DFT results

Compound  Symmetry  System  Functional  Volume [Å³/atom]  experiment
cubic perovskite CaTiO₃  -  starting from the Pm-3m structure  rigid-ion Morse (force field)  11.4  CaTiO3 (Pnma): volume = 11.18 Å³/atom (diffraction)
PtPdSe₄  P2₁/c  biaxially strained by -0.5% in the (001) plane  optB88-vdW  23.1  -
wurtzite InAs  -  -  GFN1-xTB (tight binding)  28.1  InAs (F-43m): volume = 27.79 Å³/atom (diffraction)
Ga₈PAs₆Sb  Pmm2  biaxially strained by +2% in the (001) plane  GFN1-xTB (tight binding)  24.9  -
ZnSiO₃  Cm  -  PBEsol  9.9  ZnSiO3 (C2/c): volume = 11.05 Å³/atom (diffraction)
V5B2Si  I4/mcm  +0.8% biaxial strain in the (100) plane  PBEsol  11.0  unstrained V5B2Si (I4/mcm): volume = 11.38 Å³/atom (diffraction)
ordered In₀.₅Ga₀.₅As  P3m1  -  PET-OMat-S (machine-learned potential)  26.8  -
Ti3MoSi3Ge  Pmm2  -1.2% biaxial strain in the (001) plane  PET-MAD-S 1.6 (machine-learned potential)  14.6  -
TiPt₃Se₄Te₄  P3m1  -  PBE+D3(BJ)  22.3  -
CsMnCoF₅  Imma  -  PBE+U  17.7  -
HfVTiO₆  P3m1  15 GPa  CHGNet 0.3.0 (machine-learned potential)  9.3  -
GaAlNAs  Pmm2  uniaxial strain ε = -1% along [001]  PBEsol  16.0  -